Computed values

tetragonal Ta2NaKO6 (P4/mmm)
functional: r²SCAN
DOS effective mass md* of the conduction band: 1.8 mₑ
conduction-band effective DOS at 300 K: 6.1e+19 cm⁻³
splitting between the lowest and second-lowest conduction bands: 0.00 eV
effective mass of holes: 2.0 mₑ
density of states effective mass of holes: 8.3 mₑ
300 K effective density of valence-band states NV: 6e+20 cm⁻³

orthorhombic Ru2CoBa3O9 (Cmcm)
functional: r2SCAN+U
valence-band separation Ev1 − Ev2 within the VBM spin channel: 0.00 eV

Ni2HTeO6 (P1)
functional: r2SCAN+U
Néel point: 90 K
MFA critical temperature Tc: 141 K
Curie–Weiss θ: 27 K
magnon energy bandwidth: 92 meV
highest magnon speed: 11 km/s
minimum spin-wave velocity: 5.9 km/s

triclinic C28H46Mn (P-1)
functional: r2SCAN+rVV10 shifted to the HSE06 gap
threshold energy for direct absorption of 1 per micrometer: 5.22 eV
calculated optical absorption onset relative to Eg: 1.92 eV
threshold energy for direct absorption of 10 per micrometer: 5.29 eV
optical absorption coefficient for vertical transitions at a wavelength of 589 nm: 0.00 per μm
limiting efficiency of a 0.5-micrometre-thick solar cell based on the direct absorption spectrum: 0.0 %

monoclinic Na2Cu(SO4)2·6H2O (P21/c)
functional: r²SCAN
V/N: 9.6 Å3/atom
expt.: volume = 10.97 Å³/atom (291 K, diffraction)

rhombohedral Rb2BaSe2O6 (R-3m)
functional: r2SCAN+rVV10
Rb 4p electron count per atom (filled states): 6.0
centre of gravity of the occupied Rb 4p states with respect to the top of the valence band: -9.64 eV
Ba 5p electron count per atom (filled states): 5.9
centre of gravity of the occupied Ba 5p states with respect to the top of the valence band: -10.37 eV
Se 4p electron count per atom (filled states): 2.2
centre of gravity of the occupied Se 4p states with respect to the top of the valence band: -4.45 eV

trigonal Cs3Sb2Br9 (P-3m1)
functional: r2SCAN+rVV10
electron band mass: 0.43 mₑ

monoclinic ordered La2Br2.5Cl0.5 (C2/m)
functional: r2SCAN+rVV10
mean Bader effective charge QB of La: 1.31 e
mean Bader effective charge QB of Br: -0.79 e
mean Bader effective charge QB of Cl: -1.28 e

tetragonal Rh5Sc2GeSi2 (P4/mbm)
functional: r²SCAN
V/N: 15.0 Å3/atom

cubic InFe4Ta (F-43m)
functional: r²SCAN
calculated Eg^SOC: 0.00 eV

triclinic NaAt·2H2O (P-1)
functional: r2SCAN+rVV10
me* at 14° from a: 0.31 mₑ
electron effective mass me* at 14° from the (001) normal: 0.33 mₑ
electron effective mass at 18° from the b axis: 0.37 mₑ

tetragonal Zn4Au4Cu (I4/mmm)
functional: r²SCAN
Drude plasma frequency: 7.99 eV
RMS Fermi velocity: 12.0 ×10⁵ m/s
ρ0λ product: 9.55 ×10⁻¹⁶ Ω m²
lowest plasma frequency ωp: 7.95 eV
largest principal plasma frequency: 8.02 eV
resistivity scaling figure of merit ρλ for the best axis: 9.39 ×10⁻¹⁶ Ω m²